First-principles data

HfTa8AlC6 [P-6m2] | MACE-MPA-0 (machine-learned potential) | shear modulus (VRH average): 94.28 GPa | Hill Young's modulus E_H: 253.2 GPa | elastic tensor component C11: 447.7 GPa | elastic tensor component C12: 209.5 GPa | elastic tensor component C13: 172.9 GPa | elastic tensor component C33: 419.1 GPa
Cu3In5Al [P3m1] | MACE-MPA-0 (machine-learned potential) | shear modulus (VRH average): 21.09 GPa | Hill Young's modulus E_H: 56.36 GPa | elastic tensor component C11: 84.95 GPa | elastic tensor component C12: 42.75 GPa | elastic tensor component C13: 43.55 GPa | elastic tensor component C33: 85.76 GPa
Y2Sc3AlN6 [Cm] | PET-OMAD-S (machine-learned potential) | shear modulus (VRH average): 121.2 GPa | Hill Young's modulus E_H: 296.9 GPa | Hill-averaged Poisson ratio: 0.224 | speed of sound (longitudinal, polycrystalline): 8.347 km/s | v_t (polycrystal): 4.976 km/s | elastic Debye temperature θ_D: 716.8 K
zinc telluride (ZnTe) [F-43m] | DFT (LDA) | shear modulus (VRH average): 26.21 GPa | Hill Young's modulus E_H: 67.93 GPa | elastic tensor component C11: 78.02 GPa | elastic tensor component C12: 44.17 GPa | elastic tensor component C44: 35.14 GPa; vs observed: shear modulus 23.5 GPa, Young's modulus 61.1 GPa, C11 71.3 GPa (300 K), C12 40.9 GPa (cubic), C44 31.2 GPa (300 K)
MoN [P63mc] | SevenNet-l3i5 (machine-learned potential) | shear modulus (VRH average): 46.19 GPa | Hill Young's modulus E_H: 130.6 GPa | elastic tensor component C11: 294.9 GPa | elastic tensor component C12: 167.2 GPa | elastic tensor component C13: 252.5 GPa | elastic tensor component C33: 534.3 GPa
ordered Cd0.75Hg0.25Se [P-43m] | PET-OMAD-S (machine-learned potential) | shear modulus (VRH average): 14.87 GPa | Hill Young's modulus E_H: 40.67 GPa | elastic tensor component C11: 62.25 GPa | elastic tensor component C12: 45.70 GPa | elastic tensor component C44: 22.00 GPa | Hill-averaged Poisson ratio: 0.368
Sc5InN6 [C2/m] | PET-MAD-S 1.6+D3(BJ) (machine-learned potential) | shear modulus (VRH average): 151.2 GPa | Hill Young's modulus E_H: 361.8 GPa | Hill-averaged Poisson ratio: 0.197 | speed of sound (longitudinal, polycrystalline): 8.809 km/s | v_t (polycrystal): 5.413 km/s | elastic Debye temperature θ_D: 791.1 K
tellurium (Te) [C2/m] | SevenNet-0 (machine-learned potential) (remark: doubtful) | shear modulus (VRH average): 6.41 GPa | Hill Young's modulus E_H: 18.42 GPa | Hill-averaged Poisson ratio: 0.437 | speed of sound (longitudinal, polycrystalline): 2.983 km/s | v_t (polycrystal): 0.995 km/s | elastic Debye temperature θ_D: 105.3 K; vs observed: Te (P3121): Young's modulus 41 GPa, Debye temperature 152 K (calorimetric, low-temperature limit); Te (P3221): transverse speed of sound 1.41 km/s (polycrystal, 98% dense, ultrasonic pulse-echo); Te (hexagonal, P3121): Poisson's ratio 0.33, longitudinal speed of sound 2610 m/s, or 2.61 km/s (293 K); Te (trigonal, P3121): shear modulus 16 GPa
wurtzite Si0.5Ge0.5 [P63mc] | DFT-r2SCAN | shear modulus (VRH average): 63.02 GPa | Hill Young's modulus E_H: 151.6 GPa | elastic tensor component C11: 178.0 GPa | elastic tensor component C12: 47.55 GPa | elastic tensor component C13: 26.11 GPa
SnPtS2Se2 [Pm] | SevenNet-l3i5+D3(BJ) (machine-learned potential) | shear modulus (VRH average): 21.76 GPa | Hill Young's modulus E_H: 56.10 GPa | Hill-averaged Poisson ratio: 0.289
Co3Fe [C2/m] | PET-OMat-S (machine-learned potential) | shear modulus (VRH average): 75.50 GPa | Hill Young's modulus E_H: 198.1 GPa | Hill-averaged Poisson ratio: 0.312 | speed of sound (longitudinal, polycrystalline): 5.630 km/s | v_t (polycrystal): 2.943 km/s | elastic Debye temperature θ_D: 439.7 K
MgZnHgTe3 [Imm2] | PET-OMat-S (machine-learned potential) | shear modulus (VRH average): 15.12 GPa | Hill Young's modulus E_H: 39.86 GPa
HgSbSe2 [R-3m] | SevenNet-0 (machine-learned potential) | shear modulus (VRH average): 10.15 GPa | Hill Young's modulus E_H: 28.54 GPa | elastic tensor component C11: 70.62 GPa | elastic tensor component C12: 44.32 GPa | elastic tensor component C13: 40.44 GPa | elastic tensor component C33: 62.03 GPa
SbAlSe2Te [R3m] | SevenNet-l3i5+D3(BJ) (machine-learned potential) | shear modulus (VRH average): 13.94 GPa | Hill Young's modulus E_H: 37.06 GPa | elastic tensor component C11: 57.46 GPa | elastic tensor component C12: 37.12 GPa | elastic tensor component C13: 24.75 GPa | elastic tensor component C33: 44.54 GPa
Mo2PtAg [Pmm2] | EAM (force field) | shear modulus (VRH average): 31.94 GPa | Hill Young's modulus E_H: 88.99 GPa
Ru2RhAgAl4 [R-3m] | SevenNet-0 (machine-learned potential) | shear modulus (VRH average): 41.97 GPa | Hill Young's modulus E_H: 116.6 GPa | elastic tensor component C11: 230.7 GPa | elastic tensor component C12: 148.5 GPa | elastic tensor component C13: 144.9 GPa | elastic tensor component C33: 240.4 GPa